r2SCAN run on BaGa2H2 (P-3m1), +3% uniaxial strain along [0001] finished: lattice parameter along the a axis = 4.495 Å, lattice parameter c = 5.105 Å, density = 5.182 g/cm3, shortest Ba–neighbor distance in the first coordination shell = 2.691 Å, largest Ba–ligand distance in the first coordination shell = 2.691 Å, average lateral strain = -0.410 % [measured: unstrained BaGa2H2 (P-3m1): a = 4.529, c = 4.899 Å (diffraction)]
PBE run on α-cesium chloride (Pm-3m, no. 221), +1.5% equibiaxial strain in (001), other strain components zero finished: mean nearest-neighbor separation = 3.679 Å, shortest Cl–neighbor distance in the first coordination shell = 3.679 Å, largest Cl–ligand distance in the first coordination shell = 3.679 Å
PBE+D3(BJ) run on 1T-niobium ditelluride (P-3m1, no. 164), (0001)-plane biaxial strain: -1.5% finished: volume = 24.7 Å³/atom [measured: unstrained NbTe2 (C2/m): volume = 26.20 Å³/atom (diffraction)]
PBE+D3(BJ) run on In2SeS (P-6m2), P-6m2 order with 33% unlike pairs finished: volume = 27.8 Å³/atom
PBEsol run on Ag3PS4 (Pmn21) finished: volume = 20.7 Å³/atom [measured: volume = 21.32 Å³/atom (diffraction)]
r2SCAN run on GaAlAsBi (Pmm2, no. 25), under uniaxial strain of +2% in the [001] direction finished: E(ε) − E(0) = 2.135 meV atom⁻¹, longitudinal stress in uniaxial tension (+) or compression (−) = 1.309 GPa
LAK run on BiSb5Te9, sheet, +2% uniaxial strain in its plane, at right angles to a shortest lattice vector finished: me* = 0.11 m_0
LDA run on Ga2CS (R3m) (remark: without LO-TO splitting) finished: top zone-centre optical mode = 657 1/cm